Computed values

NiPt (space group Pm-3m, cubic); EAM (force field) (remark: doubtful: the cell is unstable against strain in DFT); bulk modulus: 207 GPa
Cu2ZrN2 (space group P-3m1, trigonal); PET-OMAD-S (machine-learned potential); bulk modulus: 178 GPa
TiSi2C3 (space group P63mc, hexagonal); PET-MAD-S 1.6 (machine-learned potential); bulk modulus: 190 GPa
Fe (space group Im-3m, cubic); PBEsol; bulk modulus: 218 GPa [experiment: bulk modulus = 170 GPa (isothermal)]
NaBaTiBiO6 (space group F-43m, cubic); PBE; bulk modulus: 134 GPa
TaSiC2 (space group P-4m2); SevenNet-l3i5 (machine-learned potential); bulk modulus: 188 GPa
Zn2PBr (space group P3m1); LDA; bulk modulus: 47 GPa
face-centered cubic Au; LDA; bulk modulus: 197 GPa [experiment: bulk modulus = 171.7 GPa (298 K, adiabatic, from single-crystal constants)]
PbSnNb2O6 (space group P4/mmm, tetragonal); MACE-MPA-0 (machine-learned potential); bulk modulus: 185 GPa
TlInSe2 (space group I4/mcm, tetragonal); r2SCAN; bulk modulus: 28 GPa
MnNbGa2 (space group Pmn21, orthorhombic); PET-OMat-S (machine-learned potential) (remark: not the ground state); bulk modulus: 129 GPa
ordered PtGe0.5Si0.5 (space group P21/m, monoclinic); PET-OMat-S (machine-learned potential); bulk modulus: 154 GPa
half-Heusler HfCoBi; PBEsol; bulk modulus: 139 GPa
Pb3SnSe4 (space group Cmmm, orthorhombic); r2SCAN; bulk modulus: 52 GPa
MgAg (space group Pm-3m), on the lattice of YAg; PET-OMat-S (machine-learned potential); bulk modulus: 11 GPa [experiment: unstrained MgAg (beta', Pm-3m): bulk modulus = 65.5 GPa (single crystal, 300 K, from single-crystal elastic constants)]
Na2NbSbO6 (space group R-3), R-3 order with 100% unlike pairs; MACE-MPA-0 (machine-learned potential); bulk modulus: 68 GPa
rock-salt HfN (space group Fm-3m); LDA; bulk modulus: 305 GPa [experiment: bulk modulus = 260 GPa]
Si3GeSn2 (space group F222, orthorhombic); MACE-MPA-0 (machine-learned potential); bulk modulus: 71 GPa
CoZnO2 (space group P3m1, trigonal); rigid-ion Morse (force field); bulk modulus: 133 GPa
Mo2CoNiSi8 (space group P2/m, monoclinic); PET-OMat-S (machine-learned potential); bulk modulus: 156 GPa
trigonal Te; PBE+D3(BJ); bulk modulus: 36 GPa [experiment: bulk modulus = 19 GPa]
SnO2 (space group R32, rhombohedral); PET-OMat-S (machine-learned potential); bulk modulus: 25 GPa [experiment: SnO2 (P42/mnm): bulk modulus = 203 GPa (polycrystal, ultrasonic)]
AlPO4 (space group I-4, tetragonal); PBE+D3(BJ); bulk modulus: 23 GPa [experiment: AlPO4 (berlinite, P3121): bulk modulus = 29.3 GPa (298 K, adiabatic, constant electric field)]
tetragonal SiS2 (space group I-42d, tetragonal); PBE+D3(BJ); bulk modulus: 31 GPa